Compound & Space group & Case & Method & Remark & Total magnetic moment per atom [μB per atom] & experiment \\
\hline
Pb2TiTaO6 & P4/mmm & on the lattice of Pb2HfTaO6 & GGA-PBEsol & - & 0.07 & - \\
IrCo3 & Pm-3m & on the lattice of TaCo3 & PW91 & - & 1.09 & - \\
AgFeC2O6 & R-3 & -3% uniaxial strain along [0001] & GGA-PBE & not the ground state & 0.50 & - \\
C15 TaCo2 & Fd-3m & +3.6% uniaxial strain along [001] & GGA-PBE & - & 0.25 & - \\
CsLaVO4 & P4/nmm & - & PBE+U & - & 0.00 & - \\
Mg14VGa & Amm2 & - & GGA-PBEsol & - & 0.20 & - \\
CoAg3Cu2 & P4mm & at 3 GPa & GGA-PBE & - & 0.25 & - \\
iron palladium & Pm-3m & - & GGA-PBEsol & not the ground state & 1.69 & FePd (alloy, Fm-3m): saturation moment per atom 1.685 μB (magnetic induction) \\